Computed values

## dolomite CaMgC2O6 [R-3, rhombohedral], under biaxial strain of -3% in the (0001) plane
DFT-PBEsol results
mean atomic volume: 10 Å3/atom
experiment: unstrained CaMgC2O6 (R-3): volume 10.67 Å³/atom (297 K, diffraction)

## Nb2AlC MAX phase [P63/mmc]
PET-OMAD-S (machine-learned potential) results
mean atomic volume: 14 Å3/atom

## LiAuGe [P63/mmc, hexagonal]
DFT-PBEsol results
mean atomic volume: 16 Å3/atom

## rock-salt niobium(IV) carbide [Fm-3m, cubic]
SCAN results
mean atomic volume: 11 Å3/atom
experiment: volume 11.16 Å³/atom (diffraction)

## cubic Na3SbSe4 [I-43m], +1% biaxial strain in the (001) plane
rSCAN results
mean atomic volume: 26 Å3/atom
experiment: unstrained Na3SbSe4 (I-43m): volume 26.38 Å³/atom (diffraction)

## MgBNi3 [Pm-3m, cubic]
DFT-PBEsol results
mean atomic volume: 11 Å3/atom

## C40 tungsten disilicide
PET-OMAD-S (machine-learned potential) results
mean atomic volume: 13 Å3/atom
experiment: WSi2 (I4/mmm): volume 13.48 Å³/atom (diffraction)

## TiVC2 [P-4m2, tetragonal]
PET-MAD-S 1.6 (machine-learned potential) results
mean atomic volume: 12 Å3/atom

## NbIr [Pmma]
DFT-r2SCAN results
mean atomic volume: 16 Å3/atom
experiment: NbIr (P4/mmm): volume 15.67 Å³/atom (diffraction)

## CrB-type ScSi [Cmcm]
PET-OMAD-S (machine-learned potential) results
mean atomic volume: 18 Å3/atom

## HT-lithium cobaltate
DFT-PBEsol results
mean atomic volume: 8 Å3/atom
experiment: volume 8.04 Å³/atom (298 K, diffraction)

## Ag (elemental silver), under biaxial strain of +1.5% in the (001) plane
SevenNet-l3i5 (machine-learned potential) results
mean atomic volume: 18 Å3/atom
experiment: unstrained Ag (Fm-3m): volume 16.87 Å³/atom (diffraction)

## ordered Ge0.25Si0.75 [P-4m2, tetragonal], under biaxial strain of -0.8% in the (001) plane
DFT-r2SCAN results
mean atomic volume: 20 Å3/atom

## BeZnSe2 [R3m, rhombohedral]
DFT-PBEsol results
mean atomic volume: 20 Å3/atom

## ordered Al0.25Ga0.75Sb [P-43m, cubic]
DFT (LDA) results
mean atomic volume: 28 Å3/atom

## ordered Sn0.25Si0.75 [P3m1, trigonal], under biaxial strain of +1% in the (0001) plane
PET-MAD-S 1.6 (machine-learned potential) results
mean atomic volume: 24 Å3/atom

## ordered Cd0.5Zn0.5Te [P3m1, trigonal]
DFT-PBEsol results
mean atomic volume: 31 Å3/atom

## Na2HgO2 [I4/mmm, tetragonal], external pressure of 2.5 GPa
rev-vdW-DF2 results
mean atomic volume: 15 Å3/atom
experiment: Na2HgO2 (I4/mmm) at ambient pressure: volume 15.58 Å³/atom (diffraction)

## chalcopyrite Ga0.5In0.5As
DFT-PBEsol results
mean atomic volume: 25 Å3/atom

## ordered Si0.5Ge0.5 [Pmma, orthorhombic], under biaxial strain of -0.5% in the (001) plane
DFT-PBEsol results
mean atomic volume: 21 Å3/atom

## ordered Sn0.25Ge0.75O2 [Immm, orthorhombic]
DFT-PBE results
mean atomic volume: 10 Å3/atom

## InAlP2 [P3m1]
rSCAN results
mean atomic volume: 23 Å3/atom

## cuprite (dicopper oxide)
rigid-ion Morse (force field) results
mean atomic volume: 13 Å3/atom
experiment: volume 12.96 Å³/atom (diffraction)

## GaAl3N2As2 [P-4m2, tetragonal]
PET-OMat-S (machine-learned potential) results
mean atomic volume: 16 Å3/atom